First-principles data

r²SCAN+SOC run on Sc1 Zr8 (P6/mmm) finished: E_f = -0.04 eV/atom
PET-MAD-S 1.6 (machine-learned potential) run on Hf3 S4 Se4 W1 (Cc) finished: G_VRH = 25.92 GPa, Hill-averaged Young's modulus = 64.89 GPa, maximum zone-centre phonon frequency ω_max of the modelled cell = 332.7 1/cm, energy relative to the ordered R3m structure = 4.249 meV per atom, Poisson's ratio νH in the Hill approximation = 0.252, isotropic aggregate VP = 3.345 km/s
rev-vdW-DF2 run on S2 Se2 Sn1 V1 (P-3m1), same cell size and shape as NbSnS2Se2 finished: magnetic moment = 0.17 μB per atom
RPA@r²SCAN run on Al1 F6 Tl1 (R-3) finished: E_f = -2.82 eV/atom
PBEsol+DMFT run on Fe5 Hg1 (Cmmm) finished: maximum PM-phase persistent d-shell moment = 2.178 Bohr magnetons, maximum equal-time d-shell moment = 2.535 Bohr magnetons
r²SCAN+rVV10 run on ordered Ni2Si0.5Ge0.5 (Pmn2_1) finished: E_f = -0.40 eV/atom
r2SCAN run on Pd2 Ta3 (I4/mmm), (100) plane strained biaxially by -3% finished: length of lattice vector c = 15.02 Å, theoretical density = 15.23 g/cm3, nearest-neighbor distance averaged over all atoms = 2.746 Å, shortest center-to-vertex distance in the Pd coordination polyhedron = 2.720 Å, maximum first-shell Pd–neighbour separation r_max = 3.440 Å, strain component in the direction normal to (100) = 4.595 %
PBEsol run on Nb2 V1 W1 (P4/mmm) finished: K0 = 213 GPa
PET-OMat-S (machine-learned potential) run on Nd2 S2 Te1 (I4/mmm) finished: atomic volume = 29.7 Å3/atom; vs measured: Nd2 S2 Te1 (P-3m1): volume 28.33 Å³/atom (diffraction)
PBEsol run on F6 In1 Ni1 (R-3), spins antiparallel between neighbouring (10-11) planes finished: atomic volume = 12.5 Å3/atom
r2SCAN run on Co3 Ni3 Ta1 W1 (Amm2) finished: Debye temperature from elastic wave velocities = 456.6 K
PBEsol run on Be1 Li2 Mg1 N2 (R3m) finished: theoretical density = 2.417 g/cm3, nearest-neighbor distance averaged over all atoms = 1.873 Å, lattice parameter a = 3.308 Å, length of lattice vector c = 16.36 Å, average distance from the Be site to its 10 nearest neighbors = 2.133 Å
PBEsol run on Al6 As7 Bi1 In2 (P3m1) finished: E_f = -0.27 eV/atom
PET-OMat-S (machine-learned potential) run on Cu9 Pd2 Pt1 (P4/mmm) finished: K0 = 160 GPa
HSE06 run on Sn4AtI7 (Cm), on the lattice of Pb4AtI7 finished: computed minimum vertical band gap = 2.325 eV
r2SCAN run on Ag1 F5 Mg2 (Cmcm) finished: electron effective mass = 0.57 m0
rMS-RPBEl run on ordered FePd2Se0.5S1.5 (Cm) finished: electronic density of states near the Fermi level (within about 0.2 eV) = 0.493 states/eV per atom
r2SCAN run on RbZnP (P-6m2) finished: electron effective mass = 0.18 m0
r2SCAN run on VMoNi8 (P4/m), +1.6% uniaxial strain along [100] finished: atomic volume = 11.1 Å3/atom
PBEsol run on ordered Zr0.5Ti1.5N (Imma) finished: electronic density of states near the Fermi level (within about 0.4 eV) = 0.533 states/eV per atom
GW (G₀W₀@r²SCAN) run on AgNaIn2Te4 (I-42m) finished: computed minimum vertical band gap = 1.210 eV
PBEsol run on Au2 Ba1 Bi2 (P2_1/m) finished: computed band gap = 0.00 eV
r2SCAN run on Be1 Cu1 Ga1 Se3 (Cc), (001) plane strained biaxially by +1% finished: computed minimum vertical band gap = 1.221 eV
PET-OMat-S (machine-learned potential) run on As1 Bi1 S3 Se2 Sn2 (Cm) finished: lowest optical phonon frequency at Γ (imaginary shown as negative) = -46.11 1/cm
LDA run on C2 N4 O4 S3 (C2/c) finished: computed minimum vertical band gap = 1.675 eV
r²SCAN+rVV10 run on Mn2 Se6 Ti1 (P-3m1), under an applied pressure of 4 GPa finished: electronic density of states near the Fermi level (within about 0.2 eV) = 0.318 states/eV per atom, spin polarisation of the electronic states near the Fermi level = 62.25 %, maximum local spin moment = 3.317 Bohr magnetons
r2SCAN run on ordered HgBeSe0.5Te1.5 (P3m1) finished: atomic volume = 27.4 Å3/atom
PET-OMat-S (machine-learned potential) run on Fe2 Si3 Ti1 (Cmmm) finished: K0 = 165 GPa
PBEsol run on Al1 As5 B1 Ga3 (R3m) (remark: doubtful: the gap is so narrow that the bands may be crossed or inverted) finished: computed minimum vertical band gap = 0.039 eV
r2SCAN run on ordered IrRh2Al1.5Ga1.5 (Pmmm) finished: maximum first-shell Al–neighbour separation r_max = 2.599 Å
PBEsol run on Bi1 Pd2 (Cmc2_1) finished: Debye temperature from elastic wave velocities = 196.9 K
PBEsol run on Ca1 Ir1 Pb2 (Cmcm) finished: atomic volume = 23.8 Å3/atom